Computed values

DFT-HSE06 run on monoclinic AuF6GaNa2 (C2/m), (100) biaxial strain, ε = -0.5% finished: longest distance from Na to its first shell of neighbours = 2.448 Å, strain normal to the (100) plane = 0.255 %
DFT-PBEsol run on Al2GeS (I-42d) finished: hole mass (harmonic mean over directions) = 0.534 m_e, shear modulus (Hill average) = 32.26 GPa, Young's modulus (Hill average) = 83.25 GPa, elastic constant C11 = 91.22 GPa, elastic constant C12 = 55.75 GPa
PET-OMat-S+D3(BJ) (machine-learned potential) run on tetragonal ordered Mg0.4Hg0.2Zn0.4Se (I-4m2) (remark: without LO-TO splitting) finished: top optical phonon = 334 cm-1
PBEsol+SOC run on SrV10O15 (Cmce) finished: largest spin moment on one atom = 1.539 μB, largest orbital moment on one atom, in size = 0.042 μB
DFT-PBEsol run on monoclinic Ag2S2SiTe2Zn (Cm) finished: volume = 24.1 Å³/atom
DFT-r2SCAN run on cubic calcium titanium sulfide (CaTiS3) (Pm-3m) finished: volume = 21.2 Å³/atom
DFT-PBEsol run on full-Heusler Fe2MnSi, +2% biaxial strain parallel to (001), zero out-of-plane strain finished: density of states within about 0.2 eV of the Fermi level = 0.990 states/eV per atom, mean Fermi velocity = 1.317 10⁵ m/s, spin polarisation near the Fermi level = 97.16 %, largest spin moment on one atom = 2.499 μB, magnetocrystalline anisotropy (positive for an easy axis) = 0.003 meV/atom, magnetocrystalline anisotropy per volume (positive for an easy axis) = 0.046 MJ/m³
HSE12s run on orthorhombic ordered Zn0.25Hg0.75S0.25Te0.75 (Pmm2) finished: theoretical band gap = 0.30 eV
mBJ run on orthorhombic HfO6Si2 (C222) (remark: doubtful) finished: hole mass (harmonic mean over directions) = 3.247 m_e
MACE-MPA-0+D3(BJ) (machine-learned potential) run on wurtzite cadmium(II) selenide finished: volume = 29.0 Å³/atom; vs measured: volume 28.05 Å³/atom (diffraction)
DFT-HSE06 run on monoclinic disilver carbonate, +1% uniaxial deformation along [001] finished: theoretical band gap = 2.08 eV; vs measured: unstrained Ag2CO3 (monoclinic, P21/m): band gap 2.5 eV
DFT-PBEsol run on tetragonal Al3Ni4W (I4/mmm) finished: density of states within about 0.2 eV of the Fermi level = 0.525 states/eV per atom
DFT-HSE06 run on Sc3Hf2N4 (R-3m) finished: density of states within about 0.2 eV of the Fermi level = 0.244 states/eV per atom
DFT (LDA) run on monoclinic ordered ZnS0.75Te0.125Se0.125 (Pm) finished: mean electron mass = 0.14 m_e
DFT (LDA) run on tetragonal CdP2Pb (P-4m2) finished: reflectance at 589 nm = 34.39 %, refractive index at 589 nm = 3.268, extinction coefficient at 589 nm = 1.306, refractive index at 193 nm = 1.054, extinction coefficient at 193 nm = 2.291
DFT-PBEsol run on rhombohedral C3LuN6Y (R3) finished: median energy of the optical transitions = 6.441 eV, hole mass (harmonic mean over directions) = 0.988 m_e